Computed values

compound	symmetry	method	average volume per atom [Å^3/atom]	measured
silver subfluoride (Ag2F)	P-3m1	r²SCAN	14.8	volume = 14.56 Å³/atom (diffraction)
monoclinic Ag2In2TeSe3	C2, No. 5	r2SCAN+rVV10	29.0	-
orthorhombic zirconium sulfide Zr3S	Cmcm, No. 63	r²SCAN	19.6	-
InRhO3 perovskite	-	r²SCAN	11.0	-
tetragonal sodium rhenium fluoride NaReF6	P4_2/mcm, No. 132	r²SCAN	13.4	-
rhombohedral MgHgTeSe	R3m, No. 160	r2SCAN+rVV10	30.5	-
orthorhombic thallium aluminum chloride Tl3AlCl6	Cmc2_1, No. 36	r2SCAN+rVV10	32.2	-
tetragonal In2AsP	P-4m2, No. 115	r2SCAN+rVV10	26.8	-
rhombohedral hafnium titanium nitride HfTiN2	R-3m, No. 166	r²SCAN	10.6	-
La5B2N6	C2/m	r²SCAN	15.6	volume = 15.60 Å³/atom (diffraction)
monoclinic mercury zinc selenide HgZn2Se3	Cc, No. 9	r2SCAN+rVV10	24.4	-
monoclinic Rb2OsO2F4	C2/m, No. 12	rev-vdW-DF2	16.5	-